Computed values

formula; space group; case; method; remark; ω_max(Γ) [1/cm]; expt.
SnZnO2; #160; -; PBEsol; without LO-TO splitting; 484; -
Ta3SnSe6; P63/mcm; -; MACE-MPA-0 (machine-learned potential); without LO-TO splitting; 241; -
CdZnSe2; R3m; +2% biaxial strain in the (0001) plane; LDA; without LO-TO splitting; 217; -
BaCaTi2O6; Fm-3m; +3% biaxial strain in the (110) plane; PBEsol; without LO-TO splitting; 764; -
Mg6Zn2BN; P4/mmm; -; MACE-MPA-0 (machine-learned potential); without LO-TO splitting; 557; -
Ge2SSe; -; sheet, +1% uniaxial strain in its plane, at right angles to a shortest lattice vector; PBEsol; without LO-TO splitting; 309; -
α-Si3N4; P31c; -2.4% biaxial strain in the (0001) plane; PBEsol; without LO-TO splitting; 1055; unstrained Si3N4 (P31c): highest zone-centre phonon = 1034 cm⁻¹ (powder, Raman spectroscopy at room temperature)
Cd4SnSiO8; #216; -; SevenNet-l3i5 (machine-learned potential); without LO-TO splitting; 733; -
TiIrCo2Si4; #6; -; SevenNet-l3i5 (machine-learned potential); without LO-TO splitting; 439; -
CaF2-type cobalt disilicide; -; uniaxial strain ε = +1% along [111]; PBE; without LO-TO splitting; 331; -
lead scandium antimonate; #38; -; PBEsol; without LO-TO splitting; 713; -
AlVSe4; #82; -; PET-OMat-S (machine-learned potential); without LO-TO splitting; 361; -
Sc4GaN5; #166; -; PBEsol; without LO-TO splitting; 661; -
Ti2PtCu; #99; -; MACE-MPA-0 (machine-learned potential); without LO-TO splitting; 278; -
GeSiO4; #65; (001) in-plane biaxial strain of +2%, no out-of-plane cell relaxation; PBEsol; without LO-TO splitting; 828; -
MgBe4Au3; R3; -; MACE-MPA-0 (machine-learned potential); without LO-TO splitting; 443; -
Gd3La3Ga2O10; #42; -; MACE-MPA-0 (machine-learned potential); without LO-TO splitting; 530; -
Sr2Mn2ZnSn3; #107; -; SevenNet-0 (machine-learned potential); without LO-TO splitting; 202; -
Sn2SH2; #12; -; LDA; without LO-TO splitting; 1226; -
InGaAs2; #156; -1.6% equibiaxial strain in (0001); GFN1-xTB (tight binding); without LO-TO splitting; 259; -
TaBaSe2; #187; -; PET-OMAD-S (machine-learned potential); without LO-TO splitting; 258; -
Ca2AlTaO6; #123; -; MACE-MPA-0 (machine-learned potential); without LO-TO splitting; 774; -
Pb3C2Ge; P3m1; -; PET-OMat-S (machine-learned potential); without LO-TO splitting; 437; -
zinc chloride; -; 2D sheet; PBE+U; without LO-TO splitting; 272; -
NaLiC2; Imm2; +2% biaxial strain in the (010) plane; PBE+D4; "doubtful; without LO-TO splitting"; 1864; -
TiBiSc2O6; #146; -; CHGNet 0.3.0 (machine-learned potential); without LO-TO splitting; 503; -
GaTe; -; sheet, +0.8% biaxial strain in its plane; PET-OMat-S+D3(BJ) (machine-learned potential); without LO-TO splitting; 277; -
NbTi3Si3Ge; Pm; -; PET-OMAD-S (machine-learned potential); without LO-TO splitting; 392; -
InPS4; #82; -1.5% equibiaxial strain in (100); PBEsol; without LO-TO splitting; 547; -
HfZrWC; P-6m2; -; MACE-MPA-0 (machine-learned potential); without LO-TO splitting; 446; -
TaNb2P3; #12; -; PET-OMat-S (machine-learned potential); without LO-TO splitting; 399; -
WNi; #123; +1.6% equibiaxial strain in (001); PBEsol; without LO-TO splitting; 212; -